Calculated properties

monoclinic W2Mo2STe7 (space group Pm), under uniaxial strain of +2% in the [100] direction by rev-vdW-DF2 => strain-induced change in total energy 3.645 meV/atom, σ (uniaxial, tension positive) 2.402 GPa
rhombohedral ordered In0.5Ga0.5S (space group R3m) by PET-OMAD-S+D3(BJ) (machine-learned potential) => shear modulus (VRH average) 21.93 GPa, VRH Young's modulus 55.52 GPa, elastic stiffness coefficient c11 93.41 GPa, elastic stiffness coefficient c12 33.55 GPa, elastic stiffness coefficient c13 17.91 GPa, elastic stiffness coefficient c33 51.30 GPa
tetragonal BaCa3Al2Nb2O12 (space group I4mm) by SevenNet-l3i5 (machine-learned potential) => lowest zone-center optical phonon frequency (negative if imaginary) -167.9 1/cm
monoclinic Li2ScTaTe4 (space group P2/m) by GGA-PBE => ρ_calc 6.398 g/cm^3, mean nearest-neighbour distance 2.875 Å, a-axis length 6.962 Å, b lattice parameter 3.984 Å, c lattice constant 7.019 Å, angle β between the conventional lattice vectors a and c 90.15 degrees
NbSnS2Se2, atomically thin sheet by rSCAN (remark: doubtful: it includes the strain energy of another functional's geometry) => ΔHf -0.69 eV/atom
TaCoAl10 (space group R-3), -0.8% biaxial strain in the (0001) plane by GGA-PBEsol => electronic density of states near the Fermi level (within about 0.4 eV) 0.352 states/eV per atom, strain-induced change in total energy 1.310 meV/atom, mean in-plane stress (negative in compression) -1.774 GPa
B1 RbBr by PBE+D3(BJ) => CBM effective mass 0.37 m_0
InAgO (space group Cmme) by GGA-PBE => ΔHf -0.30 eV/atom
trigonal ordered Ta0.5Nb0.5N (space group P3m1) by MACE-MPA-0 (machine-learned potential) (remark: without LO-TO splitting) => highest Γ-point phonon frequency 480 1/cm
cubic SrTiO3, under uniaxial strain of +1.2% in the [111] direction by GGA-PBEsol => strain-induced change in total energy 1.591 meV/atom, σ (uniaxial, tension positive) 3.522 GPa
orthorhombic PtSi (space group Pnma), (001)-plane biaxial strain: +3% by AM05 => theoretical energy gap 0.00 eV; vs measured: unstrained PtSi (B31, Pnma): band gap 0 eV (a metal, no gap)
tetragonal TlGaTe2 (space group I4/mcm), uniaxial strain ∥ [001]: -4.5%, transverse dimensions constant by MACE-MPA-0 (machine-learned potential) (remark: without LO-TO splitting) => highest Γ-point phonon frequency 210 1/cm
tetragonal Sr2H2ClBr (space group P4mm), at 16 gigapascals by GW (G₀W₀@LDA) => theoretical direct band gap 4.678 eV
rhombohedral SbTaC2 (space group R3m) by PBEsol+D3(BJ)+SOC => mean atomic volume 17.2 Å³ per atom
trigonal ZnSnN2 (space group P3m1) by SevenNet-l3i5 (machine-learned potential) (remark: without LO-TO splitting) => highest Γ-point phonon frequency 607 1/cm
rhombohedral RbLuSe2 (space group R-3m), under uniaxial strain of +3% in the [0001] direction by GGA-PBE (remark: without LO-TO splitting) => highest Γ-point phonon frequency 169 1/cm
ordered W0.5Mo0.5Se2, atomically thin sheet, uniaxial strain εyy = +1.5%, y in-plane and ⊥ shortest lattice vector by SCAN => electron affinity χ 3.95 eV
trigonal SrMn2As2 (space group P-3m1), using the SrMn2P2 cell parameters by GGA-PBEsol => mean nearest-neighbour distance 2.443 Å, mean bond length between the As site and its 4 nearest neighbours 2.327 Å
cubic NbN (space group Fm-3m) by LDA => mean atomic volume 10.6 Å³ per atom; vs measured: volume 10.52 Å³/atom (diffraction)
monoclinic Si2GeN4 (space group P21/m), under uniaxial strain of -1% in the [010] direction by PET-OMAD-S+D3(BJ) (machine-learned potential) => mean atomic volume 10.9 Å³ per atom
Hg4SSeTe2 (space group P3m1) by GGA-PBE => mean atomic volume 32.9 Å³ per atom
Nb2O5 (space group Pmmn), -2% uniaxial strain along [001] by HSE06@PBE => theoretical energy gap 3.90 eV; vs measured: unstrained Nb2O5 (phase not stated): band gap 3.49 eV (approximate)
trigonal Hf4CNS2 (space group P-31m) by GGA-PBE => ΔHf -1.46 eV/atom
rhombohedral TiTa2Nb2N5 (space group R3m) by revPBE => theoretical energy gap 0.00 eV
monoclinic Zn5Ge3O8 (space group Cm), using the Sn5Ge3O8 cell parameters by r²SCAN => electronic density of states near the Fermi level (within about 0.4 eV) 0.147 states/eV per atom
cubic SrSnO3 (space group Pm-3m), at 5 GPa by RPBE (remark: without LO-TO splitting) => highest Γ-point phonon frequency 680 1/cm
Ba3ZrHf2O9 (space group Cmmm) by LDA+U => mean atomic volume 14.1 Å³ per atom
Cs6OBr4 (space group R-3c) by PW91 => theoretical direct band gap 1.877 eV
monoclinic IrNi7Si8 (space group Cm) by GGA-PBEsol => minimum first-shell coordination distance d_min of Ir 2.345 Å, d_max from Ir to its first coordination shell 2.757 Å
monoclinic PtCoNi2Si4 (space group Pm), under uniaxial strain of -1.6% in the [010] direction by GGA-PBEsol => d_max from Si to its first coordination shell 2.581 Å, average Poisson strain 0.696 %
trigonal ordered HfS0.25Se1.75 (space group P3m1), (0001)-plane biaxial strain: -1% by rev-vdW-DF2 => strain perpendicular to the (0001) plane 0.421 %
cubic CdSc2O4 (space group Fd-3m), using the CdIn2O4 cell parameters by WC => theoretical energy gap 2.30 eV